{"formula": "SrLaGa8", "sg": "C2/m", "xc": "DFT-PBEsol", "average DOS within approximately ±0.2 eV of the Fermi level [states/eV per atom]": 0.299}
{"formula": "MgTiO3", "sg": "R32", "case": "R32 order with 12% unlike pairs", "observed": "MgTiO3 (R-3): formation enthalpy -1576.2 kJ/mol", "xc": "DFT-HSE06", "ΔHf [eV per atom]": -2.96}
{"formula": "ordered Sr0.5Ca0.5Mg2O3", "sg": "C2/m", "case": "+1.5% biaxial strain in the (001) plane, other dimensions held", "xc": "MS2", "calculated Eg^dir [eV]": 3.544}
{"formula": "Rb2NiCl5", "sg": "I4mm", "xc": "DFT-PBEsol", "remark": "without LO-TO splitting", "highest phonon wavenumber at q = 0 (without LO–TO splitting) [cm^-1]": 361}
{"formula": "C6H22N2O6P2", "sg": "P21/c", "xc": "r²SCAN+rVV10", "remark": "doubtful", "harmonic mean of the directional hole effective masses [m0]": 5.789}
{"formula": "Mg2ScTaO6", "sg": "R3", "xc": "MACE-MPA-0 (machine-learned potential)", "ΔHf [eV per atom]": -3.16}
{"formula": "Mn6CAs2", "sg": "P-31m", "case": "at 10 GPa", "xc": "DFT-HSE06", "remark": "doubtful", "total magnetic moment per atom [μB per atom]": 2.49}
{"formula": "HgS", "sg": "P42/mnm", "observed": "HgS (phase not stated): formation enthalpy -58.2 kJ/mol, or -0.302 eV/atom (298 K)", "xc": "DFT-r2SCAN", "ΔHf [eV per atom]": -0.16}
{"formula": "Ta2Co7", "sg": "C2/m", "xc": "DFT-r2SCAN", "near-EF spin polarization [%]": -42.37, "maximum site-projected spin moment [μ_B]": 1.724}
{"formula": "SrNiO2", "sg": "Cmcm", "case": "on the lattice of SrZnO2", "xc": "DFT-r2SCAN", "total magnetic moment per atom [μB per atom]": 0.50}
{"formula": "Co3Pt2", "sg": "P-3m1", "case": "-1.5% biaxial strain in the (0001) plane", "xc": "WC", "average DOS within approximately ±0.2 eV of the Fermi level [states/eV per atom]": 0.912, "near-EF spin polarization [%]": -36.36, "maximum site-projected spin moment [μ_B]": 1.849}
{"formula": "ordered Cd0.75Mg0.25S0.75Se0.25", "sg": "P4/mmm", "xc": "DFT-r2SCAN", "D_calc [g cm⁻³]": 5.442, "average nearest-neighbor distance ⟨dNN⟩ [Å]": 2.733, "lattice parameter along the a axis [Å]": 5.474, "c [Å]": 5.465, "avg. NN distance at the Mg site (6 neighbors) [Å]": 2.736}
{"formula": "ordered Ga0.75Al0.25P0.25As0.75", "sg": "P3m1", "case": "-1% biaxial strain in the (10-10) plane", "xc": "DFT-HSE06", "calculated Eg^dir [eV]": 1.635}
{"formula": "C6H13ClN2", "sg": "Cmc21", "case": "at 3 GPa", "xc": "DD-RSH-CAM", "calculated band-gap energy [eV]": 8.42}
{"formula": "NiCo6Ag", "sg": "P4/mmm", "case": "at 9 GPa", "xc": "optPBE-vdW", "total magnetic moment per atom [μB per atom]": 1.29}
{"formula": "WMo4Si3", "sg": "I4/mcm", "case": "+1.5% shear strain between [100] and [001]", "xc": "DFT-PBEsol", "reflectance at 589 nm [%]": 49.26, "optical constant n at 589 nm": 3.625, "extinction coefficient k at 589 nm": 2.680, "optical constant n at 193 nm": 2.335, "extinction coefficient k at 193 nm": 2.098}
{"formula": "C15H10O2", "sg": "P-1", "case": "at 2 GPa", "observed": "C15H10O2 (P-1): a = 3.89, b = 9.384, c = 14.852 Å (single crystal, 296 K, single-crystal X-ray diffraction, on the paper's own axes)", "xc": "r²SCAN+D3(BJ)", "lattice parameter along the a axis [Å]": 3.548, "b-axis lattice constant [Å]": 9.069, "c [Å]": 14.42, "D_calc [g cm⁻³]": 1.646, "average nearest-neighbor distance ⟨dNN⟩ [Å]": 1.147, "distance from O to its farthest first-shell neighbor [Å]": 1.235}
{"formula": "NaCdAsO4", "sg": "I-4", "observed": "NaCdAsO4 (Pnma): volume 13.66 Å³/atom (293 K, diffraction)", "xc": "HSEsol", "average volume per atom [Å3/atom]": 16.4}
{"formula": "L12 Ni3Sn", "sg": "Pm-3m", "case": "+1.2% uniaxial strain along [001]", "xc": "DFT-HSE06", "remark": "doubtful: the average over energy may be far from the value at the Fermi level itself, and can even change the other way", "average DOS within approximately ±0.2 eV of the Fermi level [states/eV per atom]": 0.344}
{"formula": "Mg2ZrPbO6", "sg": "R3", "xc": "DFT-PBEsol", "calculated band-gap energy [eV]": 2.29}
{"formula": "In2AlTeSe2", "sg": "Cm", "case": "-2% biaxial strain in the (001) plane", "xc": "HSE06+D3", "calculated band-gap energy [eV]": 1.97}
{"formula": "HgZn2S2Se", "sg": "R3m", "xc": "SCAN0", "calculated band-gap energy [eV]": 1.86}
{"formula": "Al2Ga3N3As2", "sg": "C2", "case": "+3% biaxial strain in the (001) plane", "xc": "DFT-HSE06", "calculated band-gap energy [eV]": 1.83}
{"formula": "C4H12Si", "sg": "Pnma", "case": "at 4 GPa", "xc": "HSE06+D3", "calculated band-gap energy [eV]": 7.94}